Compound & Space group & System & Functional & Remark & Result & experimental value \\
\hline
Co2CrGaO6 & R3, No. 146 & +1.6% biaxial strain in the (0001) plane, other dimensions held & GGA-PBEsol & - & absorption edge at α = 10 μm⁻¹ 0.673 eV; reflectivity at 589 nm 39.24 %; index of refraction at 589 nm 1.958; k at 589 nm 2.035; index of refraction at 193 nm 1.744; k at 193 nm 1.594 & - \\
HfZr2Pd4Ge2Si2 & Immm, No. 71 & - & r²SCAN & - & formation enthalpy -0.8 eV atom⁻¹ & - \\
ordered Cd0.5Mg0.5Se & P3m1, No. 156 & - & GGA-PBEsol & - & calculated smallest direct gap 1.206 eV & - \\
FeO & I4/mmm & - & HSE03 & not the ground state & largest local magnetic moment (spin contribution) 3.694 μB & FeO (Fm-3m): ordered moment = 4.03 μB (for Fe, for the composition Fe₀.₉₉O, at 8 K, by neutron diffraction, on a powder) \\